Simulation summary

PbMgSnSe3 (space group Imm2, orthorhombic) by PBEsol (remark: without LO-TO splitting) => highest Γ-point phonon frequency 212 cm⁻¹
MgCdSSe (space group P3m1, trigonal), at 2 GPa by r²SCAN => mean atomic volume 24.8 Å^3/atom
CsAg2YCl6 (space group R-3, rhombohedral) by HSE06 (remark: without LO-TO splitting) => highest Γ-point phonon frequency 252 cm⁻¹
CsHS (space group P21/m, monoclinic) by r²SCAN => mean first-shell distance ⟨R⟩ for the S site 1.344 Å
MgSrNF (space group R3m, rhombohedral) by r²SCAN => heat of formation -1.88 eV atom⁻¹
Rb2SBr4 (space group I4/mmm) by r²SCAN => lowest ω_opt(Γ) (< 0 if imaginary) 27.02 cm⁻¹
CsAcSeS (space group P2/m) by PET-OMat-S (machine-learned potential) => bulk elastic modulus 30 GPa
NbS2 (space group P63/mmc, hexagonal) by r2SCAN+D3(BJ) => lowest ω_opt(Γ) (< 0 if imaginary) 25.33 cm⁻¹
Mg2Pt4Ag2B (space group I4/mmm, tetragonal) by PBEsol => mean density of states in a window of roughly ±0.2 eV centred on EF 0.244 states/eV per atom, Hill-averaged shear modulus GH 48.30 GPa, polycrystalline Young's modulus (Hill) 132.1 GPa, C11 307.6 GPa, C12 98.75 GPa, C13 115.5 GPa
CuIn (space group P63/mmc, hexagonal) by MACE-MPA-0 (machine-learned potential) => mean atomic volume 19.4 Å^3/atom
SnSe (space group Fmm2, orthorhombic), at 3 GPa by LDA => lowest ω_opt(Γ) (< 0 if imaginary) 45.31 cm⁻¹
LuCuSe2 (space group R-3m, rhombohedral) by LDA => heat of formation -0.97 eV atom⁻¹
CaNiGa2 (space group Cmcm) by r²SCAN => mean atomic volume 18.0 Å^3/atom [experiment: volume = 18.29 Å³/atom (293 K, diffraction)]
Ti3Zn2Ge (space group P4/mmm, tetragonal) by r²SCAN => mean atomic volume 15.4 Å^3/atom
Y4Ti4Sn3Ge (space group I4mm, tetragonal) by PET-OMat-S (machine-learned potential) => Hill-averaged shear modulus GH 37.05 GPa, polycrystalline Young's modulus (Hill) 95.34 GPa, C11 152.3 GPa, C12 23.70 GPa, C13 45.31 GPa, C33 137.7 GPa
zinc-blende InSb, +2% biaxial strain in the (001) plane by WC => strain energy per atom 4.011 meV/atom, ⟨σ∥⟩ (tension positive) 1.089 GPa
LiSrCuF6 (space group P312, trigonal) by r2SCAN+D4 => total magnetic moment per atom 0.22 μB/atom
LiAg2NbSe4 (space group P-42m, tetragonal) by PET-OMat-S (machine-learned potential) => C44 4.90 GPa, Poisson's ratio from the Hill-averaged bulk and shear moduli 0.258
TaIr2Cu (space group P4/mmm), on the lattice of TaCo2Cu by PBEsol => ρ0λ along c 26.14 10⁻¹⁶ Ω m²
Mg3CdO4 (space group Pmmm) by PBEsol => lowest ω_opt(Γ) (< 0 if imaginary) 115.2 cm⁻¹, direction-averaged lattice contribution to the thermal conductivity at 300 K 7.923 W m⁻¹ K⁻¹, mean κ_lat of the monoisotopic crystal at T = 300 K 8.055 W m⁻¹ K⁻¹
Mo2Ir (space group P-6m2, hexagonal) by r²SCAN => lowest ω_opt(Γ) (< 0 if imaginary) -38.27 cm⁻¹
InGa2Sb3 (space group Imm2, orthorhombic) by PET-OMat-S (machine-learned potential) => bulk elastic modulus 41 GPa
LiLaSe2 (space group R-3m, rhombohedral) by SevenNet-l3i5 (machine-learned potential) => bulk elastic modulus 34 GPa
Ba2PdCu (space group R3m) by HSE06 => heat of formation -0.40 eV atom⁻¹